{"formula": "ordered Cs2Hf0.5Zr0.5I6", "sg": "R-3m, rhombohedral", "case": "+2% isotropic strain within the (10-10) plane", "xc": "PET-OMat-S (machine-learned potential)", "volume per atom [Å^3/atom]": 49.6}
{"formula": "ordered Hf0.25Zr0.75Se2", "sg": "C2/m, monoclinic", "case": "applied [100]–[010] shear of +1.8%", "xc": "GGA-PBE", "energy relative to the unstrained structure [meV per atom]": 1.250, "shear stress component [GPa]": 1.030}
{"formula": "SnBaO2S", "sg": "P4/mmm, tetragonal", "case": "pressurized to 6 GPa", "xc": "SevenNet-l3i5 (machine-learned potential)", "volume per atom [Å^3/atom]": 17.4}
{"formula": "PtNiGe2", "sg": "Pmn21", "xc": "revPBE", "remark": "doubtful: it includes the strain energy of another functional's geometry", "formation enthalpy [eV atom⁻¹]": -0.34}
{"formula": "CoW5", "sg": "Cmmm, orthorhombic", "case": "pressurized to 7.5 GPa", "xc": "RPBE", "volume per atom [Å^3/atom]": 15.3}
{"formula": "α-CsPbI3", "sg": "Pm-3m", "xc": "PET-OMat-S (machine-learned potential)", "remark": "without LO-TO splitting", "ω_max(Γ) [cm-1]": 61}
{"formula": "fcc erbium", "xc": "MACE-MPA-0 (machine-learned potential)", "volume per atom [Å^3/atom]": 30.7, "measured": "Er (P63/mmc): volume 30.50 Å³/atom (43 K, diffraction)"}
{"formula": "RuTiSr2O6", "sg": "I4/m, tetragonal", "case": "with the lattice vectors of Sr2HfRuO6", "xc": "r²SCAN+rVV10", "magnetization M [μB per atom]": 0.20}
{"formula": "TaPt2Se6", "sg": "P-3m1", "xc": "rev-vdW-DF2", "DOS near EF (about ±0.2 eV) [states/eV per atom]": 0.317}
{"formula": "alpha-LiH2N", "sg": "I-4", "xc": "AM05", "calculated minimum direct band gap [eV]": 3.560}
{"formula": "lithium manganese phosphate", "sg": "I-4, tetragonal", "xc": "GGA-PBEsol", "density [g/cc]": 2.999, "average nearest-neighbour interatomic distance [Å]": 1.684, "cell parameter a [Å]": 4.829, "cell parameter along the c axis [Å]": 7.448, "minimum nearest-neighbour distance for Mn [Å]": 2.038, "measured": "LiMnPO4 (lithiophilite, Pnma): density 3.34 g/cm³"}
{"formula": "ZnSO4", "sg": "F-43m", "case": "at 4.5 GPa", "xc": "GGA-PBEsol", "volume per atom [Å^3/atom]": 18.7, "measured": "ZnSO4 (Pnma) at ambient pressure: volume 11.48 Å³/atom (diffraction)"}
{"formula": "ordered MgSn0.5Ge0.5N2", "sg": "Pc, monoclinic", "case": "ε_biax = +2% in the (001) plane, all other strains zero", "xc": "GGA-PBEsol", "average electron effective mass [m₀]": 0.18}
{"formula": "Al3PAs2", "sg": "I-4m2, tetragonal", "case": "with the lattice vectors of Ga3PAs2", "xc": "GFN1-xTB (tight binding)", "bulk modulus K [GPa]": 41}
{"formula": "BaSrNbTiO6", "sg": "Pmmm", "xc": "optB88-vdW", "remark": "doubtful: it includes the strain energy of another functional's geometry", "formation enthalpy [eV atom⁻¹]": -3.41}
{"formula": "Ge4Si3C3", "sg": "R3m, rhombohedral", "xc": "r²SCAN", "DOS near EF (about ±0.2 eV) [states/eV per atom]": 0.233}
{"formula": "Pd5AlI2", "case": "sheet, -0.75% uniaxial strain in its plane, at right angles to a shortest lattice vector", "xc": "MACE-MPA-0 (machine-learned potential)", "remark": "without LO-TO splitting", "ω_max(Γ) [cm-1]": 244}
{"formula": "FeHf6TeS", "sg": "P-6, hexagonal", "xc": "PET-OMat-S (machine-learned potential)", "G_VRH [GPa]": 53.33, "Young's modulus (Voigt–Reuss–Hill average) [GPa]": 139.1, "C11 [GPa]": 169.9, "C12 [GPa]": 88.48, "C13 [GPa]": 87.38, "C33 [GPa]": 199.0}
{"formula": "La2NiSiO6", "sg": "P-1", "xc": "PW91", "largest local spin magnetic moment μ_spin [Bohr magnetons]": 1.564}
{"formula": "ordered W0.5Mo0.5SSe", "sg": "P-6m2, hexagonal", "case": "+1% uniaxial deformation along [1-100]", "xc": "B3LYP", "calculated band gap [eV]": 1.30, "measured": "W0.5Mo0.5SSe (alloy, P63/mmc): optical gap 1.74 eV (nanostructure, UV-Vis absorbance)"}
{"formula": "CsNa7Fe2O6", "sg": "C2/m", "xc": "PBE+U", "formation enthalpy [eV atom⁻¹]": -1.54}
{"formula": "ordered Na0.5Li0.5NbO3", "sg": "R3, rhombohedral", "case": "applied [0001]–[1-100] shear of +2.25%", "xc": "GGA-PBE", "average electron effective mass [m₀]": 1.22}
{"formula": "PtVSSe3", "sg": "Pm, monoclinic", "xc": "r²SCAN+rVV10", "remark": "doubtful", "DOS near EF (about ±0.2 eV) [states/eV per atom]": 0.101, "degree of spin polarisation around EF [%]": 25.69}
{"formula": "beta-manganese dioxide", "case": "+1% uniaxial deformation along [001]", "xc": "GGA-PBEsol", "volume per atom [Å^3/atom]": 9.1, "measured": "unstrained MnO2 (P42/mnm): volume 9.26 Å³/atom (diffraction)"}
{"formula": "Sn2TaBa3O9", "sg": "P4/mmm, tetragonal", "xc": "LAK", "DOS near EF (about ±0.4 eV) [states/eV per atom]": 0.078}
{"formula": "ordered Si0.5Ge0.5", "sg": "P3m1, trigonal", "case": "-1% uniaxial deformation along [1-100]", "xc": "PET-OMat-S+D3(BJ) (machine-learned potential)", "volume per atom [Å^3/atom]": 21.2}
{"formula": "ordered Ba1.5Sr1.5MnN3", "sg": "P-6, hexagonal", "case": "+4.5% isotropic strain within the (0001) plane", "xc": "GGA-PBEsol", "strain along the (0001) plane normal [%]": -2.962}
{"formula": "CuI2", "case": "sheet", "xc": "LDA", "work function [eV]": 5.69}
{"formula": "NiCoRu", "sg": "I4mm, tetragonal", "xc": "MACE-MPA-0 (machine-learned potential)", "C44 [GPa]": 148.6, "Poisson's ratio (Voigt–Reuss–Hill average)": 0.274, "polycrystalline longitudinal sound velocity [km/s]": 6.208, "transverse sound velocity vt of the polycrystalline aggregate [km/s]": 3.464, "elastic Debye temperature θD [K]": 501.3}
{"formula": "m-zirconia", "case": "-1% isotropic strain within the (001) plane", "xc": "GGA-PBEsol", "average electron effective mass [m₀]": 1.39}
{"formula": "PtPdGe2", "sg": "P21", "xc": "GGA-PBE", "remark": "doubtful: it includes the strain energy of another functional's geometry", "formation enthalpy [eV atom⁻¹]": -0.31}
{"formula": "IrPtGeSi", "sg": "Pmn2_1, orthorhombic", "case": "+1% uniaxial deformation along [010]", "xc": "CHGNet 0.3.0 (machine-learned potential)", "volume per atom [Å^3/atom]": 15.8}